Simulation summary

WMoGe2Si2 in C2/m, +0.75% biaxial strain in the (010) plane by PBE → DOS near EF (about ±0.2 eV) 0.156 states/eV per atom
C15 HfNi2 in Fd-3m, no. 227 by LDA → DOS near EF (about ±0.2 eV) 0.663 states/eV per atom
Ru1 S2 in P63/mmc, no. 194 by PBE+D3(BJ) → DOS near EF (about ±0.2 eV) 0.918 states/eV per atom, relative energy (pyrite phase = 0) 515.9 meV atom⁻¹
β-SrSi2, (001)-plane biaxial strain: +1.5%, cell clamped out of plane by revTPSS → DOS near EF (about ±0.2 eV) 0.284 states/eV per atom
Hf1 S4 Zr1 in R-3m, no. 166, pressurized to 6 GPa by r2SCAN → DOS near EF (about ±0.2 eV) 0.105 states/eV per atom
N3 Ru1 Ti1 Zr1 in P3m1, no. 156 by r2SCAN → DOS near EF (about ±0.2 eV) 0.374 states/eV per atom
Re1 Ru2 Si2 Y1 in Cmmm, no. 65, ε_[100] = -1%, uniaxial by PBE (remark: doubtful) → DOS near EF (about ±0.2 eV) 0.838 states/eV per atom
Co1 Cu1 Mn2 Sb2 in P-4m2, no. 115, -1.5% equibiaxial strain in (100) by revPBE → DOS near EF (about ±0.2 eV) 0.267 states/eV per atom, electron spin polarization in an energy window around EF 95.45 %, largest local magnetic moment (spin contribution) 3.654 μB
Nb2 O3 Se1 in P3m1, no. 156 by r2SCAN → DOS near EF (about ±0.2 eV) 0.985 states/eV per atom
Ir1 Ni1 Ru2 in P2/m, no. 10 by PBE → DOS near EF (about ±0.2 eV) 1.300 states/eV per atom, mean carrier speed at the Fermi energy 3.694 10⁵ m/s
Ag2 In1 Lu1 in Fm-3m, no. 225 by PBEsol → DOS near EF (about ±0.2 eV) 0.334 states/eV per atom, mean carrier speed at the Fermi energy 7.786 10⁵ m/s
rock-salt TaC by LDA → DOS near EF (about ±0.2 eV) 0.324 states/eV per atom, mean carrier speed at the Fermi energy 9.342 10⁵ m/s, unscreened plasma energy averaged over polarisation directions 8.094 eV, orientationally averaged ρλ figure of merit 7.075 10⁻¹⁶ Ω m²; vs lab value: plasma energy = 7.9 eV (fit to optical phase data)
θ-TaN by PW91+SOC → DOS near EF (about ±0.2 eV) 0.024 states/eV per atom
Ge1 Ni1 Pd1 in P4/nmm, no. 129 by SCAN (remark: doubtful) → DOS near EF (about ±0.2 eV) 0.143 states/eV per atom
N1 W2 in P-3m1, no. 164 by RPBE → DOS near EF (about ±0.2 eV) 0.669 states/eV per atom, mean carrier speed at the Fermi energy 4.514 10⁵ m/s
Ge6 Si1 Sn1 in R3m, no. 160, +1% equibiaxial strain in (11-20) by PBEsol → DOS near EF (about ±0.2 eV) 0.036 states/eV per atom, energy difference ΔE with respect to the unstrained lattice 1.953 meV atom⁻¹, half-trace of the in-plane stress tensor (compression negative) 1.388 GPa
Se2 Te2 Ti1 W1 in P-6m2, no. 187 by rev-vdW-DF2 → DOS near EF (about ±0.2 eV) 0.525 states/eV per atom
Ag1 Sc1 Te2 in P4/mmm, no. 123, pressurized to 1 GPa by PBE → DOS near EF (about ±0.2 eV) 0.419 states/eV per atom, enthalpy relative to the P-4m2 phase -34.83 meV atom⁻¹
Co1 Ni1 Pt2 in I-4m2, no. 119 by PBE → DOS near EF (about ±0.2 eV) 1.154 states/eV per atom, mean carrier speed at the Fermi energy 2.972 10⁵ m/s, electron spin polarization in an energy window around EF -55.45 %, largest local magnetic moment (spin contribution) 1.842 μB
Hg4Sb in R-3m, at 4.5 GPa by LAK → DOS near EF (about ±0.2 eV) 0.358 states/eV per atom
InGaCuO4 in R3m, -0.75% uniaxial strain along [11-20] by PBEsol → DOS near EF (about ±0.2 eV) 0.342 states/eV per atom, electron spin polarization in an energy window around EF -83.22 %, largest local magnetic moment (spin contribution) 0.593 μB
hcp Pd in P63/mmc, no. 194, +1% equibiaxial strain in (10-10) by r2SCAN → DOS near EF (about ±0.2 eV) 2.150 states/eV per atom, mean carrier speed at the Fermi energy 2.658 10⁵ m/s, energy difference ΔE with respect to the unstrained lattice 1.050 meV atom⁻¹, half-trace of the in-plane stress tensor (compression negative) 1.704 GPa
Ti4ZnSiC2 in P-6m2 by PBEsol → DOS near EF (about ±0.2 eV) 0.486 states/eV per atom
cubic BaMoO3 by LDA → DOS near EF (about ±0.2 eV) 0.384 states/eV per atom, arithmetic mean of the Voigt and Reuss shear moduli 114.2 GPa, isotropic Young's modulus in the Voigt–Reuss–Hill (VRH) scheme 291.5 GPa, elastic modulus C11 406.4 GPa, elastic modulus C12 122.5 GPa, elastic modulus C44 98.73 GPa; vs lab value: shear modulus = 94 GPa (cubic perovskite)
Cd1 Cu2 Zr1 in Fm-3m, no. 225 by PBEsol → DOS near EF (about ±0.2 eV) 0.332 states/eV per atom, mean carrier speed at the Fermi energy 5.679 10⁵ m/s
Ti2RhGa in Pmmm by PBEsol → DOS near EF (about ±0.2 eV) 1.008 states/eV per atom, mean carrier speed at the Fermi energy 2.871 10⁵ m/s
PdNi3Ge4 in Pm, -1% uniaxial strain along [100] by LDA → DOS near EF (about ±0.2 eV) 0.324 states/eV per atom
Ge1 Sn1 in I-4m2, no. 119, -0.5% equibiaxial strain in (110) by LDA → DOS near EF (about ±0.2 eV) 0.410 states/eV per atom, mean carrier speed at the Fermi energy 13.06 10⁵ m/s, energy difference ΔE with respect to the unstrained lattice 0.479 meV atom⁻¹, half-trace of the in-plane stress tensor (compression negative) -0.746 GPa
NiAl2 in P21/m, +1.12% shear strain between [100] and [010] by PBEsol → DOS near EF (about ±0.2 eV) 0.452 states/eV per atom, energy difference ΔE with respect to the unstrained lattice 0.100 meV atom⁻¹, shear stress τ 0.226 GPa
Ge2 Sr1 Zn2 in I4/mmm, no. 139, ε_[100] = -1%, uniaxial by PBE → DOS near EF (about ±0.2 eV) 0.242 states/eV per atom
rock-salt ScN, uniaxial ε_[110] = -3.6%, ε⊥ = 0 by PBE → DOS near EF (about ±0.2 eV) 0.030 states/eV per atom
CrWN2 in P4/mmm by PBEsol → DOS near EF (about ±0.2 eV) 0.642 states/eV per atom, mean carrier speed at the Fermi energy 4.528 10⁵ m/s, electron spin polarization in an energy window around EF 7.24 %, largest local magnetic moment (spin contribution) 2.278 μB